Calculated properties

We ran r²SCAN on GeSi2 (Imm2) (at 0.5 GPa) (remark: without LO-TO splitting) and found that its highest Γ-point phonon frequency is 490 cm⁻¹. We ran r²SCAN on Mo3P (I-42m) (-1.2% biaxial strain in the (001) plane) and found that its a-axis length is 9.688 Å, its lattice constant c is 4.875 Å, its volumetric mass density is 9.258 g cm⁻³, its average distance from each atom to its closest neighbor is 2.447 Å, its minimum distance from P to its nearest neighbors is 2.417 Å and its maximum first-shell bond length around phosphorus is 2.512 Å. Measurements on unstrained Mo3P (tetragonal, I-42m) find a density of 9.07 g/cm³. Measurements on unstrained Mo3P (α-V3S type, I-42m) find a = 9.794, c = 4.827 Å. We ran MACE-MPA-0 (machine-learned potential) on Ta3NbC4 (C2/c) and found that its K_0 is 372 GPa. When cubic PbZrO3 (Pm-3m) is calculated with HSE06, the calculated energy gap is 3.50 eV. We ran LDA on CoVS4 (Cmmm) and found that its volumetric mass density is 4.295 g cm⁻³, its average distance from each atom to its closest neighbor is 2.204 Å, its a-axis length is 7.417 Å, its b-axis lattice constant is 7.559 Å, its lattice constant c is 3.284 Å and its mean bond length between the Co site and its 6 nearest neighbours is 2.188 Å. We ran PBEsol on Hf2TiWSi8 (C222) (+1.12% shear strain between [001] and [100]) and found that its electronic density of states near the Fermi level (within about 0.4 eV) is 0.305 states/eV per atom. We ran PBE+D3(BJ) on BiInSe2Te (R3m) (remark: doubtful) and found that its electron effective mass is 0.19 mₑ. We ran HSE03 on a 2D sheet of HfPtS4 (+1.5% biaxial strain in its plane) and found that its VBM depth below vacuum is 6.52 eV. When CdSe2Zn (P3m1) (-3% uniaxial strain along [1-100]) is calculated with PBEsol, the atomic volume is 25.0 Å3/atom. When SrTi2ZrO6 (R32) is calculated with PBE, the formation enthalpy is -2.91 eV per atom. When HfNiZn5 (P4/mmm) is calculated with PBEsol, the atomic volume is 15.1 Å3/atom. We ran LDA on B3N4Sc (Pmm2) (on the lattice of AlB3N4) and found that its electronic density of states near the Fermi level (within about 0.2 eV) is 0.166 states/eV per atom. We ran PET-OMat-S (machine-learned potential) on GeN2Zn (P3m1) (remark: without LO-TO splitting) and found that its highest Γ-point phonon frequency is 736 cm⁻¹. When GeN2Zn (Pna21) is measured, the highest zone-centre phonon is 785.9 cm⁻¹ (single crystal, polarized micro-Raman). We ran LDA on Hg2Sn (Fm-3m) (remark: without LO-TO splitting) and found that its highest Γ-point phonon frequency is 97 cm⁻¹. We ran PBEsol on TaNb2N3 (Cm) and found that its formation enthalpy is -1.37 eV per atom. We ran GW (G0W0@PBE) on CaHf2O6Sr (Imm2) and found that its calculated energy gap is 5.87 eV.